Computed values

Au$_{3}$Se$_{4}$V (P$\bar{4}$3m, no. 215), (110) plane strained biaxially by +1.5% by PBEsol (remark: without LO-TO splitting) → maximum zone-center phonon frequency (no LO-TO splitting) 285 cm-1
NbZr (Imma, no. 74) by PBEsol → DOS within ~0.4 eV of E$_{F}$ 1.582 states/eV per atom
Li$_{7}$O$_{6}$Ta (R3, no. 146) by HSE06 → theoretical minimum direct band gap 6.336 eV
Ti3Ru5 (P-6m2) by rev-vdW-DF2 (remark: doubtful: it includes the strain energy of another functional's geometry) → formation energy -0.13 eV per atom
TiCuAu (I4mm) by MACE-MPA-0 (machine-learned potential) → formation energy -0.29 eV per atom
SnGe5 (Imm2), +4.5% biaxial strain in the (010) plane by PET-MAD-S 1.6 (machine-learned potential) → energy relative to the unstrained structure 33.88 meV per atom, average in-plane stress (σ$_{xx}$ + σ$_{yy}$)/2 (tensile > 0) 4.691 GPa
GeSi$_{3}$ (Cmcm, no. 63) by WC → V/N 20.7 Å3/atom
GeNb$_{2}$O$_{8}$Sr (C2/m, no. 12) by mBEEF (remark: doubtful) → effective mass of electrons 1.94 mₑ
Al$_{2}$MoW (Fm$\bar{3}$m, no. 225) by EAM (force field) → lowest zone-center optical phonon frequency (negative if imaginary) 199.8 cm-1
Cd$_{2}$S$_{2}$Te$_{3}$Zn$_{3}$ (Cm, no. 8) by PBEsol+D3 → V/N 26.1 Å3/atom
BaSrMgWO6 (F-43m), at 7.5 GPa by PBEsol → V/N 12.2 Å3/atom
ZnZr$_{3}$ (P$\bar{6}$m2, no. 187) by r²SCAN → V/N 21.5 Å3/atom
Pb$_{3}$Pt$_{5}$ (Cmmm, no. 65) by r²SCAN → DOS within ~0.2 eV of E$_{F}$ 0.491 states/eV per atom
AlInP$_{2}$ (P3m1, no. 156) by r²SCAN → lowest zone-center optical phonon frequency (negative if imaginary) 81.04 cm-1, average lattice thermal conductivity at 300 K 44.02 W/m-K, lattice thermal conductivity perpendicular to the c axis at 300 K 49.96 W/m-K, κ$_{ph}$ ∥ c at 300 K 32.16 W/m-K, Tr(κ$_{L}$)/3 at 300 K with zero isotopic mass variance 44.21 W/m-K
CuCdAlS3 (Cm), +2% biaxial strain in the (001) plane, other dimensions held by DSH → theoretical minimum direct band gap 2.560 eV
Ta3NbW2Ag2 (Pmm2) by r²SCAN → V/N 17.3 Å3/atom
Au$_{2}$HfSr (P4/mmm, no. 123) by r2SCAN+rVV10 → formation energy -0.58 eV per atom
Al$_{2}$In$_{2}$PSb$_{3}$ (P3m1, no. 156) by r²SCAN (remark: doubtful: two programs disagree under PBEsol) → lattice thermal conductivity perpendicular to the c axis at 300 K 9.096 W/m-K, κ$_{ph}$ ∥ c at 300 K 5.012 W/m-K
CaTlO6Br (P312) by GAM (remark: doubtful) → harmonic mean of the directional hole effective masses 5.799 mₑ
Hf$_{2}$N$_{2}$S (I4/mmm, no. 139) by PET-OMAD-S (machine-learned potential) (remark: without LO-TO splitting) → maximum zone-center phonon frequency (no LO-TO splitting) 647 cm-1
BeBr$_{4}$Cu$_{2}$ (I$\bar{4}$2m, no. 121) by HSE06 → theoretical minimum direct band gap 3.616 eV
Ca$_{2}$IrLa$_{2}$ (P4/mmm, no. 123) by r²SCAN → resistivity ρ at 300 K 53.0 micro-ohm cm
BSe (P$\bar{3}$m1, no. 164) by HSE06 → theoretical E$_{gap}$ 2.76 eV
SZr$_{2}$ (P6$_{3}$/mmc, no. 194), under uniaxial strain of -1.5% in the [0001] direction by WC → DOS within ~0.2 eV of E$_{F}$ 0.399 states/eV per atom
GaRhRuZr (F$\bar{4}$3m, no. 216), applied [110]–[001] shear of +1.12% by HSE06 → DOS within ~0.2 eV of E$_{F}$ 0.038 states/eV per atom, energy relative to the unstrained structure 0.700 meV per atom, shear stress τ 1.311 GPa
D019 Fe$_{3}$Sn, applied [11$\bar{2}$0]–[0001] shear of +5.4% by PBEsol → total magnetic moment per atom 1.64 μ_B/atom; vs expt.: Fe3Sn (P63/mmc): net moment = 1.7 μB/atom (at 2 K, by SQUID magnetometry, on a single crystal)
ClI$_{2}$Li$_{3}$ (Imm2, no. 44), (001) plane strained biaxially by +1.5% by WC → energy relative to the unstrained structure 0.417 meV per atom, average in-plane stress (σ$_{xx}$ + σ$_{yy}$)/2 (tensile > 0) 0.161 GPa
InPS$_{3}$Se (P1, no. 1) by N12 → static dielectric constant ε$_{0}$ 8.8
AlAuFeTa (F$\bar{4}$3m, no. 216) by PBEsol (remark: not the ground state) → V/N 15.0 Å3/atom
InIrMgTi (F$\bar{4}$3m, no. 216) by PET-OMat-S (machine-learned potential) → G$_{VRH}$ 40.10 GPa, Young's modulus (Voigt–Reuss–Hill average) 109.3 GPa, c$_{11}$ 157.0 GPa, c$_{12}$ 121.3 GPa, c$_{44}$ 68.33 GPa, Poisson's ratio ν$_{H}$ in the Hill approximation 0.363
AlSiTi (P$\bar{6}$2m, no. 189), with the lattice vectors of ScAlSi by r²SCAN → DOS within ~0.2 eV of E$_{F}$ 0.791 states/eV per atom
GaMoW (I4mm, no. 107) by r²SCAN → V/N 15.3 Å3/atom